{"compound": "NbWMo3", "space_group": "#107", "system": "(110) surface, 8.9 Å thick", "method": "PET-OMat-S (machine-learned potential)", "surface formation energy [J m⁻²]": 2.79}
{"compound": "Mg3Ir2PtIn3", "space_group": "#189", "system": "v_Mg^× defect, 27-atom cell, chemical potentials of the pure elements", "method": "r2SCAN+SOC", "remark": "doubtful: it includes the strain energy of another functional's geometry", "E_f [eV]": 1.62}
{"compound": "AuIn", "space_group": "#194", "system": "(10-10) surface, 3.7 Å thick", "method": "GGA-PBEsol", "remark": "doubtful", "average DOS within approximately ±0.2 eV of the Fermi level [states/eV per atom]": 0.448}
{"compound": "Be6Cd2Zn4Te11Br", "space_group": "#8", "system": "middle impurity pair", "method": "r2SCAN0", "remark": "doubtful: it includes the strain energy of another functional's geometry", "energy of the pair relative to the two isolated defects [eV]": -1.739}
{"compound": "Sc2SbAsO8", "space_group": "#2", "method": "AM05", "remark": "doubtful: it includes the strain energy of another functional's geometry", "ΔE_f [eV atom⁻¹]": -2.18}
{"compound": "InMnGaF6", "space_group": "#149", "system": "(11-20) surface, 8.1 Å thick", "method": "r²SCAN", "valence band maximum below the vacuum level [eV]": 5.98}
{"compound": "Nb2MoSe2Te4", "space_group": "#156", "system": "P_Se defect (site 1 of 2), 1-in-8 replacement", "method": "rVV10", "remark": "doubtful: the cells may differ in a second way, such as a distortion that only some of them made, so their differences needn't come from the stated change", "substitution energy [eV]": 0.89}
{"compound": "nickel", "space_group": "#166", "method": "GGA-PBEsol", "remark": "doubtful: it relaxed to a cell whose proportions differ from the given one's by over 8%", "average DOS within approximately ±0.4 eV of the Fermi level [states/eV per atom]": 1.573, "spin polarization near the Fermi level [%]": -69.15, "largest single-site spin moment (m_max) [μ_B]": 0.666, "experimental value": "Ni (Fm-3m): ordered moment 0.6 μB (for Ni, reduced to saturation at 0 K)"}
{"compound": "ZnHfN2", "space_group": "#156", "system": "(11-20) surface, 9.7 Å thick", "method": "HSE12", "remark": "doubtful: it includes the strain energy of another functional's geometry", "surface formation energy [J m⁻²]": 1.68}
{"compound": "Ti5AlSn2", "space_group": "#140", "method": "HSE", "remark": "doubtful: it includes the strain energy of another functional's geometry", "ΔE_f [eV atom⁻¹]": -0.40}
{"compound": "Na3TeH", "space_group": "P63/mmc", "system": "Sb substituting for Te, 1 in 6", "method": "HSE", "remark": "doubtful: it includes the strain energy of another functional's geometry", "substitution energy [eV]": 2.62}
{"compound": "Cd2Zn3Te5", "space_group": "R3m", "system": "neutral Zn-on-Te antisite (site 4 of 5), 40-atom cell", "method": "r²SCAN", "mean outward NN displacement Δr around the defect [angstrom]": 0.010, "largest displacement magnitude among host-lattice atoms [angstrom]": 0.388}